Computed values

ZnCd2S2Se in Imm2, -2.4% biaxial strain parallel to (010) | PET-OMAD-S (machine-learned potential) | V/N: 23.3 Å³/atom
RuDySi in Pnma | PET-OMat-S (machine-learned potential) | V/N: 17.9 Å³/atom
WNbC in P4/nmm | r²SCAN | V/N: 13.1 Å³/atom
GeSe2 in P42/nmc | PBE+D3(BJ) | V/N: 25.1 Å³/atom
Ge2Sb2Te5 in P-1 | GGA-PBEsol | V/N: 29.9 Å³/atom
WSe3 in P-421m | GFN1-xTB (tight binding) (remark: doubtful: it relaxed to a cell whose proportions differ from the given one's by over 8%) | V/N: 32.9 Å³/atom
alpha-BeCl2 in Ibam, +1.5% uniaxial strain along [001] | r2SCAN+D3(BJ) | V/N: 21.8 Å³/atom [expt.: unstrained BeCl2 (Ibam): volume 22.58 Å³/atom (diffraction)]
AuNiMn2Sb2 in R3m, under 4 GPa | PET-OMat-S (machine-learned potential) | V/N: 18.9 Å³/atom
In2AgIrBa in I4mm, +1% strain applied along the [110] axis | PET-MAD-S 1.6 (machine-learned potential) | V/N: 25.2 Å³/atom
Ge2InSbTe5 in P-3m1, P-3m1 site ordering, fraction of unlike pairs = 0% | DFT-LDA | V/N: 28.4 Å³/atom
zinc-blende CdSe, +0.5% strain applied along the [110] axis | MACE-MPA-0 (machine-learned potential) | V/N: 30.3 Å³/atom [expt.: unstrained CdSe (P63mc): volume 28.05 Å³/atom (diffraction)]
Cs2SnPbCl6 in P4/mmm | GGA-PBEsol | V/N: 34.5 Å³/atom
Ta2O5 in Cmmm | MACE-MPA-0 (machine-learned potential) | V/N: 14.2 Å³/atom [expt.: Ta2O5 (Pmmm): volume 12.73 Å³/atom (diffraction)]
Pb2Cd2SnS5 in R3m | PET-OMAD-S (machine-learned potential) | V/N: 22.8 Å³/atom
Sc2YLaO6 in P-3m1 | PET-OMat-S (machine-learned potential) | V/N: 14.5 Å³/atom
V2NbSi6 in C222 | GGA-PBE | V/N: 13.5 Å³/atom
NaCl-type ZrAs | GGA-PBE | V/N: 20.5 Å³/atom [expt.: ZrAs (P63/mmc): volume 20.16 Å³/atom (diffraction)]
Sc3YAs4 in R-3m | PET-OMAD-S (machine-learned potential) | V/N: 20.8 Å³/atom
AgCaO2 in Cmme, -1.2% strain applied along the [001] axis | GGA-PBEsol | V/N: 13.0 Å³/atom
Mo5Ag2 in Fmmm, -2.25% biaxial strain in the (001) plane | GGA-PBEsol | V/N: 15.3 Å³/atom
Zr3GeO8 in Pmm2 | rigid-ion Morse (force field) (remark: doubtful: it relaxed to a cell whose proportions differ from the given one's by over 8%) | V/N: 11.2 Å³/atom [expt.: Zr3GeO8 (I-42m): volume 10.91 Å³/atom (diffraction)]
TaSi in I41md | GGA-PBE | V/N: 17.1 Å³/atom
Sn in P63/mmc | SevenNet-0 (machine-learned potential) | V/N: 36.7 Å³/atom [expt.: Sn (I41/amd): volume 27.06 Å³/atom (298 K, diffraction)]
NbWSi2 in R-3m | GGA-PBEsol | V/N: 16.0 Å³/atom